DFT results

formula & symmetry & system & functional & remark & result & experiment \\
\hline
Ag₂CuFeO₄ & P2/m & sheared by +6.75% between the [010] and [001] axes & r2SCAN-L & - & density of states within about 0.2 eV of the Fermi level 0.514 states/eV per atom; spin polarisation near the Fermi level -22.51 %; largest spin moment on one atom 1.412 μB & - \\
MgPb₃S₆Sn₂ & C2/m & - & PBEsol0 & - & volume 24 Å³/atom & - \\
SSeW & P3m1 & - & rev-vdW-DF2 & - & electron effective mass 0.44 m_e & - \\
Sb₃ScSe₆ & R3̄m & - & r2SCAN+rVV10 & - & energy relative to the R3m order with 17% unlike pairs 3.395 meV/atom & - \\
monoclinic barium bismuth oxide & C2/m & +4.5% strain applied along the [001] axis & MACE-MPA-0 (machine-learned potential) & - & volume 17 Å³/atom & unstrained BaBiO3 (C2/m): volume 16.35 Å³/atom (diffraction) \\
PtS₂Se₄Zr₂ & P3m1 & - & MS-PBEl & - & hole mass (harmonic mean over directions) 0.286 m_e & - \\
InNi₃ & Pm3̄m & sheared by +5.4% between the [110] and [001] axes & HSE06 hybrid DFT & - & density of states within about 0.2 eV of the Fermi level 0.317 states/eV per atom; spin polarisation near the Fermi level -7.37 %; largest spin moment on one atom 0.587 μB; energy relative to the unstrained cell 11.90 meV/atom; shear stress 5.134 GPa & - \\
GeMn₂V & P4/mmm & - & OFR2 & - & magnetic moment 0.2 μB/atom & - \\
BaFeHO₂ & P4/mmm & 120° spin-spiral state & DFT (PBEsol) & - & mean distance to the nearest neighbour 2.085 Å & - \\
Ca₆Cl₆O₂S & P3̄1m & - & r2SCAN+D3(BJ) & - & theoretical band gap 4.3 eV & - \\
Ba3Ge4 & Immm & at 6 GPa & PET-OMAD-S (machine-learned potential) & - & volume 26 Å³/atom & Ba3Ge4 (Cmmm) at ambient pressure: volume 31.12 Å³/atom (diffraction) \\
S₃SeW₂ & R3m & (0001)-plane biaxial strain: -3.6% & DFT-LDA & - & theoretical smallest direct gap 2.005 eV & - \\
In2Si2O7 & Fd-3m & +3.6% shear strain between [001] and [110] & DFT (PBEsol) & doubtful & hole mass (harmonic mean over directions) 1.628 m_e & - \\
FeIr₃ & P6₃/mmc & fixed MoIr₃ cell & OFR2 & doubtful & density of states within about 0.2 eV of the Fermi level 1.094 states/eV per atom & - \\
IrSe2 & R-3m & - & r2SCAN+D3(BJ) & doubtful: the average over energy may be far from the value at the Fermi level itself, and can even change the other way & density of states within about 0.2 eV of the Fermi level 0.887 states/eV per atom & - \\
Ni₃W & Pm3̄n & - & DFT (PBEsol) & - & lowest optical phonon at the zone centre (negative if imaginary) 97.48 cm⁻¹ & - \\
Zr6FeZn5 & Immm & - & DFT-LDA & doubtful: it includes the strain energy of another functional's geometry & formation energy -0.3 eV/atom & - \\
NV₈ & P4₂/mnm & - & r2SCAN meta-GGA & - & density of states within about 0.4 eV of the Fermi level 0.988 states/eV per atom; shear modulus (Hill average) 68.13 GPa; Young's modulus (Hill average) 184.9 GPa; elastic constant C11 308.7 GPa; elastic constant C12 180.5 GPa; elastic constant C13 153.6 GPa & - \\
AsCoPd & P4/nmm & - & r2SCAN meta-GGA & - & lattice constant a 3.683 Å; lattice constant c 6.066 Å; density 9.697 g/cm³; mean distance to the nearest neighbour 2.352 Å; shortest distance from Pd to another atom 2.447 Å & - \\
Co₄NbTa & F4̄3m & - & r2SCAN meta-GGA & - & volume 12 Å³/atom & - \\
B₄Ni₂Ta & Immm & under 3 GPa pressure & SOGGA & - & density of states within about 0.2 eV of the Fermi level 0.384 states/eV per atom & - \\
Ge₂Se₃Sn₄Te₃ & P2/m & +1% biaxial strain parallel to (001), zero out-of-plane strain & PET-MAD-S 1.6 (machine-learned potential) & - & energy relative to the unstrained cell 1.759 meV/atom; mean in-plane stress, positive in tension 0.975 GPa & - \\
Cu2HgPbS2Te2 & Fmm2 & - & r2SCAN meta-GGA & - & density 6.684 g/cm³; mean distance to the nearest neighbour 2.465 Å; lattice constant a 8.353 Å; lattice constant b 8.484 Å; lattice constant c 11.98 Å; mean distance from the Pb site to its 4 nearest neighbours 2.779 Å & - \\
ClHMg & P6₃/mmc & (112̄0)-plane biaxial strain: +2.25% & B3LYP & - & theoretical smallest direct gap 4.550 eV & - \\
BaBiK & P6̄2m & - & MS2 & - & theoretical band gap 0.4 eV & - \\
Hf₂LuNbO₈ & I4̄m2 & - & mBJ & - & electron effective mass 1.42 m_e & - \\
tribarium tungstate & Fm3̄m & under 10 GPa pressure & HSE06 hybrid DFT & - & volume 16 Å³/atom & - \\
MnRu₅Si₄ & P4/mmm & - & DFT-LDA & not the ground state & density of states within about 0.2 eV of the Fermi level 0.424 states/eV per atom; largest spin moment on one atom 3.179 μB & - \\
AlGa₃Pt₄Sr₂ & P4̄m2 & - & LAK & - & density of states within about 0.2 eV of the Fermi level 0.479 states/eV per atom & - \\
Y2CuAgO4 & P-6m2 & - & r2SCAN meta-GGA & - & shear modulus (Hill average) 33.02 GPa; Young's modulus (Hill average) 90.80 GPa; elastic constant C11 183.6 GPa; elastic constant C12 65.52 GPa; elastic constant C13 84.92 GPa & - \\
Ag₂Br₆Mo & R3̄ & +1% strain applied along the [112̄0] axis & rev-vdW-DF2 & - & volume 27 Å³/atom & - \\
inverse perovskite InNSc₃ & - & +0.5% strain applied along the [001] axis & mBEEF & - & reflectance at 589 nm 45.50 %; refractive index at 589 nm 3.699; extinction coefficient at 589 nm 2.251; refractive index at 193 nm 1.132; extinction coefficient at 193 nm 2.040 & - \\